Experiment gives Be2KBO3F2 (R32) a volume of 11.78 Å³/atom (diffraction). PET-MAD-S 1.6 (machine-learned potential) gives KBBF (Be₂KBO₃F₂) a volume per atom of 11.7 A^3/atom.

SevenNet-l3i5 (machine-learned potential) gives Li2ZrMoO6 (R-3) a volume per atom of 11.3 A^3/atom.

PBEsol predicts that Al₃GaS₆ (R3̄) has a volume per atom of 17.9 A^3/atom.

Experiment gives Bi (R-3m) at ambient pressure a volume of 35.07 Å³/atom (78 K, diffraction). optB88-vdW gives elemental bismuth (Bi) (P4/nmm) (under 2 GPa pressure) a volume per atom of 33.6 A^3/atom.

PBE gives Ag₄Zr₃Ge₂ (P6̄2m) (-1% (0001) biaxial strain) a volume per atom of 18.8 A^3/atom.

Measurements on unstrained GaAs (F-43m) find a volume of 22.59 Å³/atom (diffraction). MS2 predicts that wurtzite gallium monoarsenide (+3% (0001) biaxial strain) has a volume per atom of 24.1 A^3/atom.

PBE+D3(BJ) predicts that Hf₂W₂S₇Se (Pm) has a volume per atom of 19.4 A^3/atom.

When Au (Fm-3m) at ambient pressure is measured, the volume is 16.88 Å³/atom (293 K, diffraction). TPSS predicts that gold (Au) (under 8 GPa pressure) has a volume per atom of 16.7 A^3/atom.

As measured, PtBi2 (Pa-3) has a volume of 25.09 Å³/atom (diffraction). PBEsol predicts that pyrite-type platinum dibismuthide has a volume per atom of 25.3 A^3/atom.

SevenNet-l3i5 (machine-learned potential) predicts that ZrPd4AuZn2 (R-3m) (at 5 GPa) has a volume per atom of 15.7 A^3/atom.

r²SCAN gives Mo₂VGeSi₅ (Cm) a volume per atom of 13.4 A^3/atom.

PBE gives Al₇Rh₃MoW (P312) a volume per atom of 14.9 A^3/atom.

SevenNet-0 (machine-learned potential) gives ScCs₃I₆ (Fm3̄m) a volume per atom of 55.2 A^3/atom.

PBE predicts that LuLaF₆ (P2/m) has a volume per atom of 16.4 A^3/atom.

PBE gives Sn₃Ge₃Si₂ (P3m1) a volume per atom of 27.4 A^3/atom.

r²SCAN predicts that W2MoO9 (P-3m1) (+1.6% uniaxial strain along [0001]) has a volume per atom of 13.7 A^3/atom.

SevenNet-0 (machine-learned potential) predicts that MgZn4O5 (R3m) has a volume per atom of 12.4 A^3/atom.

LDA gives AlGe₂TaO₆ (Fm3̄m) a volume per atom of 11.0 A^3/atom.

GFN1-xTB (tight binding) gives Pb5SSe4 (I4/mmm) (-0.75% biaxial strain in the (110) plane) a volume per atom of 25.0 A^3/atom.

PBEsol predicts that rubidium hexafluorophosphate (RbPF₆) (R3̄) (remark: doubtful: two programs disagree under PBEsol) has a volume per atom of 14.8 A^3/atom.

GFN1-xTB (tight binding) predicts that Mo₂WS₆ (Cm) (-0.75% axial strain in the [010] direction) (remark: doubtful: it relaxed to a cell whose proportions differ from the given one's by over 8%) has a volume per atom of 17.2 A^3/atom.

r²SCAN predicts that Nb₂TaZr₂N₅ (Imm2) (+1% axial strain in the [100] direction) has a volume per atom of 11.3 A^3/atom.

CHGNet 0.3.0 (machine-learned potential) predicts that WNbO₅ (I4mm) has a volume per atom of 18.9 A^3/atom.

When Zn2Mg (P63/mmc) is measured, the volume is 16.23 Å³/atom (diffraction). PBE gives Zn₂Mg (C2/c) a volume per atom of 17.0 A^3/atom.

PBEsol gives Ti2TaVO8 (Cmm2) a volume per atom of 10.5 A^3/atom.

PET-MAD-S 1.6 (machine-learned potential) gives MoWN₂ (C2/m) (+0.8% axial strain in the [010] direction) a volume per atom of 10.0 A^3/atom.

PBE gives hexagonal zinc metatitanate (+1.6% axial strain in the [112̄0] direction) a volume per atom of 10.7 A^3/atom.

As measured, KI (Fm-3m) has a volume of 43.78 Å³/atom (diffraction). SCAN gives potassium iodide (KI) (Fm3̄m) a volume per atom of 43.9 A^3/atom.

PET-OMat-S (machine-learned potential) predicts that Cu₂NiCo (P4mm) (-2.4% (001) biaxial strain) has a volume per atom of 11.1 A^3/atom.

CHGNet 0.3.0 (machine-learned potential) predicts that Zr₂HfCo₆Si₆ (C2/m) (+1.6% (001) biaxial strain) has a volume per atom of 13.6 A^3/atom.

LDA gives Al2AsSb (R3m) a volume per atom of 25.3 A^3/atom.

PET-OMAD-S (machine-learned potential) gives FeSbAs (Pmn2₁) (-1% (001) biaxial strain) a volume per atom of 16.8 A^3/atom.